Simulation summary

Crystal, Space group, System, lab value, Theory, Remark, Result
Mg2CdCaSe4, "Cm, No. 8", "ε_biax = +3% in the (001) plane, all other strains zero", -, DFT (PBEsol), -, mean electron effective mass 0.18 m_e
Cu2InGaO4, "Pnnm, No. 58", -1% isotropic strain within the (100) plane, -, PET-OMat-S+D3(BJ) (machine-learned potential), -, volume 12.3 Å³/atom
A15 V3Sn, -, -, "formation enthalpy -66.9 kJ/mol (cubic, 298 K)", DFT (r2SCAN), doubtful: it includes the strain energy of another functional's geometry, formation energy -0.10 eV/atom
InS (indium monosulfide), -, "2D slab, under an in-plane biaxial strain of -0.75%", -, DFT (PBEsol), -, mean distance to the nearest neighbour 2.511 Å; height between the outermost atoms 5.189 Å; shortest distance from In to its first shell of neighbours 2.511 Å; longest distance from In to its first shell of neighbours 2.776 Å
Mg3GeO4, "Cmmm, No. 65", -, -, PBE+D3(BJ), without LO-TO splitting, highest zone-center phonon frequency 548 cm-1
NiMn2Zn, P4/mmm, -, -, DFT (PBEsol), -, lowest optical phonon at the zone centre (negative if imaginary) 58.23 cm⁻¹
YGaAl2N4, P-42m, -, -, DFT (PBEsol), -, lowest optical phonon at the zone centre (negative if imaginary) 169.4 cm⁻¹; mean electronic relative permittivity 6.039
Ta2WMoSi8, Cmm2, -, -, DFT (PBE), -, longest distance from Si to its first shell of neighbours 2.700 Å
MgLa2TiO6, "P2_1/c, No. 14", -0.8% axial strain in the [100] direction, -, DFT (PBEsol), -, longest distance from La to its first shell of neighbours 2.769 Å; mean transverse strain 0.272 %
InGaO3, Cm, -, -, DFT (PBEsol), -, formation energy -1.72 eV/atom
YSc2N3, "I4/mmm, No. 139", -, -, DFT (r2SCAN), -, bulk modulus 190 GPa
GaAlAsSb, "R3m, No. 160", -2% isotropic strain within the (0001) plane, -, DFT (PBE), -, strain normal to the (0001) plane 0.993 %
MgCdZn8O10, P3m1, -1% uniaxial strain along [1-100], -, DFT (PBEsol), -, calculated smallest direct gap 0.228 eV
beta-GaAlO3, "C2/m, No. 12", -, -, r²SCAN+D3(BJ)-ATM, -, volume 10.0 Å³/atom
Ga4Al3As7, "R3m, No. 160", "29% unlike-species pairs, R3m ordering", -, PET-MAD-S 1.6+D3(BJ) (machine-learned potential), -, formation energy -0.51 eV/atom
InGaAlAs3, "P3m1, No. 156", -, -, PBE+D3(BJ), doubtful: the gap is so narrow that the bands may be crossed or inverted, calculated band gap 0.14 eV
W2Te3S, -, sheet, -, PW91, -, calculated smallest direct gap 1.142 eV
normal spinel magnesium orthotitanate, "Fd-3m, No. 227", -, "bulk modulus 152 GPa (cubic inverse spinel, ultrasonic measurements)", PET-OMat-S (machine-learned potential), -, bulk modulus 148 GPa
LiNiAs2O7, "P2_1, No. 4", -, -, DFT (r2SCAN), -, net magnetic moment 0.09 μB/atom
In2S3 (indium sulfide), "R-3m, No. 166", -, -, DFT (LDA), -, lowest optical phonon at the zone centre (negative if imaginary) -84.69 cm⁻¹
MgSnN2 (magnesium tin nitride), "R3m, No. 160", -, -, DFT (r2SCAN), -, formation energy -0.36 eV/atom
In4Ga2P3As3, "Cm, No. 8", -, -, PET-OMat-S (machine-learned potential), -, bulk modulus 56 GPa
GePb3C3Sn, "Pmm2, No. 25", -2.25% axial strain in the [100] direction, -, DFT (r2SCAN), -, volume 20.5 Å³/atom
Cd2PI, "R3m, No. 160", -, -, DFT (PBEsol), -, formation energy -0.27 eV/atom